First-principles data

Crystal  Symmetry  Case  lab value  Theory  Remark  Result
NbSn3S4Se4  #6  -  -  PET-OMat-S (machine-learned potential)  doubtful: it includes the strain energy of another functional's geometry  formation energy per atom -0.29 eV/atom
Ga2AlAs3  #8  uniaxially strained by -1.5% along [100]  -  MACE-MPA-0 (machine-learned potential)  -  V/N 23.4 Å³ per atom
Bi2Se3 (bismuth selenide)  #62  -  Bi2Se3 (R-3m): electron mass 0.155 m_e  LDA  -  conduction-band effective mass 0.27 m₀
CoNiCu  #107  -  -  PBEsol  -  cell parameter a 2.464 Å; lattice parameter c 10.58 Å; ρ 9.366 g cm⁻³; average nearest-neighbor distance ⟨dNN⟩ 2.427 Å; shortest Co nearest-neighbour distance 2.408 Å; maximum distance from Co to its first-shell neighbors 2.519 Å
ordered PtS0.5Se1.5  #156  -  -  rev-vdW-DF2  doubtful  electronic density of states near the Fermi level (within about 0.2 eV) 0.146 states/eV per atom
W2Sn2SSe7  #6  -  -  r2SCAN  -  electronic density of states near the Fermi level (within about 0.4 eV) 0.180 states/eV per atom
HfSi2 (hafnium disilicide)  #71  -  -  PBEsol  -  bulk modulus B 143 GPa
TaSbO5  Pm  -  -  PBE  doubtful  formation energy per atom -1.84 eV/atom
HfMoS2Te2  #156  +1.6% (0001) biaxial strain  -  rev-vdW-DF2  -  electronic density of states near the Fermi level (within about 0.2 eV) 0.374 states/eV per atom; strain energy per atom 4.260 meV atom⁻¹; average in-plane stress (tensile positive) 1.895 GPa
PdSeS  #14  -  -  r2SCAN+rVV10  -  V/N 20.5 Å³ per atom
LiBiO3 (lithium bismuthate)  #148  -  LiBiO3 (Pccn): optical gap 1.7 eV (diffuse reflectance)  WC  -  calculated band gap 1.11 eV
TiSiC2  #160  uniaxially strained by +2% along [0001]  -  PBE  -  strain energy per atom 4.601 meV atom⁻¹; uniaxial stress (tension positive) 6.282 GPa
ScGaAl2O6  #146  R3-type order, 50% pairs of dissimilar atoms  -  PBE  -  conduction-band effective mass 0.46 m₀
MgGeO2  #99  -  -  LAK  -  hole effective mass mh* harmonically averaged over directions 1.264 m₀
GaVS4  Cmmm  at 5 GPa  -  PBEsol  -  electronic density of states near the Fermi level (within about 0.2 eV) 0.404 states/eV per atom
Ga2AlN3  #8  +4.5% (100) biaxial strain  -  PBEsol  -  maximum distance from Ga to its first-shell neighbors 2.002 Å; out-of-plane strain normal to (100) -3.220 %
CsSnClBr2  #123  -  -  PBE  -  Hill shear modulus 9.12 GPa; E_Hill 23.84 GPa; C11 44.54 GPa; C12 7.36 GPa; C13 8.41 GPa
TaMoSe3Te  #156  -  -  rev-vdW-DF2  doubtful  max. atomic spin moment ms 0.158 μ_B
antifluorite Li2Te  Fm-3m  at 1 GPa  -  r2SCAN+D3(BJ)  -  calculated minimum direct band gap 4.064 eV
CuMnO2  #2  at 5 GPa  -  LAK  -  net magnetic moment μ 0.00 μB per atom
HfSi2N3  I4/mmm  -  -  WC  -  electronic density of states near the Fermi level (within about 0.2 eV) 0.442 states/eV per atom
ordered GeS0.25Se0.75  #6  -  GeS0.25Se0.75 (alloy, Pnma): band gap 1.27 eV (nanostructure, diffuse reflectance)  LDA  -  calculated band gap 0.68 eV
rock-salt indium arsenide  #225  -  InAs (zincblende, F-43m): density 5.7 g/cm³ (298 K)  PBEsol  -  cell parameter a 5.654 Å; ρ 6.971 g cm⁻³; average nearest-neighbor distance ⟨dNN⟩ 2.827 Å
Ta2SiS2  #166  -0.5% (0001) biaxial strain  -  PBE+D3(BJ)  -  electronic density of states near the Fermi level (within about 0.2 eV) 0.358 states/eV per atom; strain energy per atom 0.603 meV atom⁻¹; average in-plane stress (tensile positive) -0.988 GPa